r2SCAN+D3(BJ)-ATM run on ScAlPAs (space group No. 160) finished: harmonic average of the effective mass of holes over crystal directions = 0.413 m₀
PBEsol run on Sc4NiIr3 (space group No. 139) finished: elastic stiffness constant C33 = 211.7 GPa, elastic stiffness constant C44 = 79.56 GPa, Hill-averaged Poisson ratio = 0.329, vL (polycrystal) = 4.868 km/s, transverse wave speed cT in a polycrystalline solid = 2.457 km/s, Debye temperature from elastic wave velocities = 325.4 K
PBEsol run on NaSrIrH6 (space group No. 216) (remark: without LO-TO splitting) finished: highest Γ-point phonon frequency = 2028 cm-1
r2SCAN run on Tl2NiBr5 (space group No. 107) (remark: doubtful) finished: harmonic average of the effective mass of holes over crystal directions = 1.080 m₀
r2SCAN run on HfZnBi (space group No. 139) finished: electronic DOS in a window of about ±0.2 eV centered on the Fermi energy = 0.430 states/eV per atom
SevenNet-0 (machine-learned potential) run on Hf2Nb2CN3 (space group P-3m1) finished: volume per atom = 12 Å³ per atom
HSE06 run on HfWGa4 (space group No. 216) finished: computed band gap = 0.0 eV
PET-MAD-S 1.6+D3(BJ) (machine-learned potential) run on BaZrO3 (space group Imma) finished: volume per atom = 15 Å³ per atom; vs measured: BaZrO3 (Pm-3m): volume = 14.73 Å³/atom (diffraction)
r2SCAN+D3(BJ) run on elpasolite K2NaInF6 finished: volume per atom = 15 Å³ per atom
r2SCAN run on A15 V3Sn, -1.5% uniaxial strain along [110] finished: volume per atom = 15 Å³ per atom; vs measured: unstrained V3Sn (Pm-3n): volume = 15.35 Å³/atom (diffraction)
r2SCAN+SOC run on ordered W0.75Mo0.25 (space group No. 225) finished: mean magnitude of the group velocity on the Fermi surface = 5.894 10⁵ m/s
Stillinger-Weber (force field) run on ordered Cd0.2Zn0.8S0.2Te0.8 (space group No. 82) finished: Voigt–Reuss–Hill shear modulus = 26.97 GPa, VRH-averaged elastic modulus E = 71.48 GPa, elastic stiffness constant C11 = 103.5 GPa, elastic stiffness constant C12 = 51.35 GPa, elastic stiffness constant C13 = 52.92 GPa, elastic stiffness constant C33 = 92.25 GPa